Computed values

- orthorhombic TaSc4P3N2 (Imm2, No. 44): PBEsol volume per atom 14.8 Å³ per atom
- monoclinic SiS (silicon monosulfide) (C2/m, No. 12): r²SCAN+rVV10 volume per atom 23.8 Å³ per atom
- monoclinic ZnMgGeO4 (Cm, No. 8): PBEsol volume per atom 11.9 Å³ per atom
- Ba2Lu2CuAgS6 (Amm2): PET-MAD-S 1.6+D3(BJ) (machine-learned potential) volume per atom 22.5 Å³ per atom
- monoclinic Cu3Ag2F8 (C2/m, No. 12): PBEsol volume per atom 13.5 Å³ per atom
- tetragonal AlCo4Ti5 (P4/mmm, No. 123): EAM (force field) (remark: doubtful: it relaxed to a cell whose proportions differ from the given one's by over 8%) volume per atom 14.8 Å³ per atom
- tetragonal Ta4BP (I422, No. 97): PBEsol volume per atom 14.3 Å³ per atom
- In2GaN3 (P-3m1): PBEsol volume per atom 11.5 Å³ per atom
- monoclinic CdI2 (cadmium iodide) (C2/m, No. 12): r²SCAN+D3(BJ) volume per atom 36.2 Å³ per atom; vs experimental value: CdI2 (P3m1): volume = 35.47 Å³/atom (diffraction)
- RbSrSb (P4/nmm): TM volume per atom 44.6 Å³ per atom
- monoclinic ordered GaP0.5Sb0.5 (C2/m, No. 12): PBEsol volume per atom 19.7 Å³ per atom
- Ti3Ni4Si4 (Immm): PBEsol volume per atom 12.7 Å³ per atom
- orthorhombic PbZn2SiAs4 (Fmm2, No. 42): PET-OMat-S (machine-learned potential) volume per atom 24.8 Å³ per atom
- monoclinic Ba5Se2S2Te (Cm, No. 8): r²SCAN volume per atom 36.7 Å³ per atom
- rhombohedral CuCrTi3Te8 (R3m, No. 160): HSE06 volume per atom 26.9 Å³ per atom
- In2SnTeO8 (Cmmm): r²SCAN+D3(BJ) volume per atom 12.3 Å³ per atom
- Y3PdAl3Si2 (P-62m): r²SCAN volume per atom 19.4 Å³ per atom
- Sr2MgS3 (P-3m1): PBEsol volume per atom 23.3 Å³ per atom
- hexagonal Rh5W (P-62m, No. 189): PBEsol volume per atom 13.8 Å³ per atom
- PtCo2Ru2Al5 (C2/m): PBEsol volume per atom 14.0 Å³ per atom
- monoclinic Cd4ZnMgS2Se4 (Cm, No. 8): PBEsol volume per atom 25.6 Å³ per atom
- Ti3Br5Cl (Cm): rev-vdW-DF2 (remark: doubtful: it relaxed to a cell whose proportions differ from the given one's by over 8%) volume per atom 22.0 Å³ per atom
- rhombohedral BiIn5Au6 (R32, No. 155): PBEsol volume per atom 22.4 Å³ per atom
- orthorhombic AgSbS2 (silver antimony sulfide) (Pnma, No. 62): PBEsol volume per atom 22.7 Å³ per atom; vs experimental value: AgSbS2 (C2/c): volume = 23.17 Å³/atom (diffraction)